Calculated properties

ZnGeS3 [R3c]; revTPSS (remark: doubtful: it includes the strain energy of another functional's geometry); energy of formation: -0.30 eV/atom
barium nickel sulfide BaNiS2 [P4/nmm]; PBEsol; energy of formation: -1.29 eV/atom
ordered Ti0.5Hf0.5O2 [Pmn21]; revTPSS (remark: doubtful: it includes the strain energy of another functional's geometry); energy of formation: -3.13 eV/atom; vs experimental value: HfTiO4 (orthorhombic alpha-PbO2 type, disordered, Pbcn): formation enthalpy -2034 kJ/mol (powder, 298 K, oxide-melt solution calorimetry with tabulated oxide enthalpies)
ordered SnTe1.5Se0.5, 2D sheet; PBE (remark: doubtful: it includes the strain energy of another functional's geometry); energy of formation: -0.09 eV/atom
ordered TaMoS2.5Se1.5 [Pm]; PET-OMAD-S (machine-learned potential) (remark: doubtful: it includes the strain energy of another functional's geometry); energy of formation: -0.95 eV/atom
Au-In-Sn compound AuInSn2 [P4/mmm]; PBE (remark: doubtful: it includes the strain energy of another functional's geometry); energy of formation: 0.00 eV/atom
AlIn7Ga4Te2Se10, sheet; PBEsol; energy of formation: -0.45 eV/atom
Na2TaAsO6 [R-3]; r²SCAN; energy of formation: -2.21 eV/atom